Calculated properties

InCu (P63/mmc) by HSE06 → volume 19.2 Å³/atom
AgSrPO<sub>4</sub> (I-4) by HLE17 (remark: doubtful) → directionally averaged hole effective mass (harmonic mean) 8.639 m_0
AlB2-type MgB<sub>2</sub> (P6/mmm) by PET-OMat-S (machine-learned potential) → volume 9.6 Å³/atom [experiment: volume 9.68 Å³/atom (diffraction)]
ordered Mg<sub>0.2</sub>Zn<sub>0.8</sub>S<sub>0.8</sub>Se<sub>0.2</sub> (Imm2) by PBEsol → electron band mass 0.17 m_0
AlGe<sub>2</sub>Sb (I-42d), (001) plane strained biaxially by -0.8% by LAK → volume 27.5 Å³/atom
gold aluminum sulfide (AuAlS<sub>2</sub>) (P2/c), uniaxial [001] strain of +2.25% by WC → energy difference ΔE with respect to the unstrained lattice 3.102 meV atom⁻¹, uniaxial stress (tension positive) 2.424 GPa
indium gallium aluminum phosphide (InGaAlP<sub>3</sub>) (C222<sub>1</sub>), fixed InGaAlAs<sub>3</sub> cell by GW (G₀W₀@r2SCAN) → calculated smallest direct gap 1.833 eV
V<sub>3</sub>Zn<sub>6</sub>Al<sub>2</sub>Ga intermetallic (C2/m), (001) plane strained biaxially by -0.75% by r2SCAN → lowest zone-center optical phonon frequency (negative if imaginary) 123.4 cm⁻¹
gallium aluminum arsenide (GaAl<sub>2</sub>As<sub>3</sub>) (P3m1), (10-10) plane strained biaxially by +2%, remaining dimensions unchanged by PBEsol → calculated smallest direct gap 0.752 eV
platinum telluride (PtTe<sub>3</sub>) (P4/mmm) by r2SCAN → mean density of states in a window of roughly ±0.2 eV centred on E<sub>F</sub> 0.468 states/eV per atom
strontium calcium cadmium selenide (SrCa<sub>2</sub>Cd<sub>3</sub>Se<sub>6</sub>) (C2) by PET-OMat-S+D3(BJ) (machine-learned potential) → ΔH<sub>f</sub> -1.27 eV per atom
Ta<sub>5</sub>Ru intermetallic (Cmmm), uniaxial [100] strain of +1.5% by PET-OMat-S (machine-learned potential) → volume 17.5 Å³/atom
Pd5Cd (P4/mmm) by PBEsol → volume 15.2 Å³/atom
BaSrAgBi intermetallic (F-43m), pressure: 6 GPa by PBEsol+D3 → lowest zone-center optical phonon frequency (negative if imaginary) 75.37 cm⁻¹
orthorhombic SnAg<sub>3</sub>, +1.5% axial strain along [010] at fixed cross-section by HISS → mean density of states in a window of roughly ±0.2 eV centred on E<sub>F</sub> 0.204 states/eV per atom, energy difference ΔE with respect to the unstrained lattice 1.557 meV atom⁻¹, uniaxial stress (tension positive) 1.753 GPa
PtPdAl<sub>2</sub> intermetallic (Fm-3m) by PET-OMAD-S (machine-learned potential) → lowest zone-center optical phonon frequency (negative if imaginary) 100.7 cm⁻¹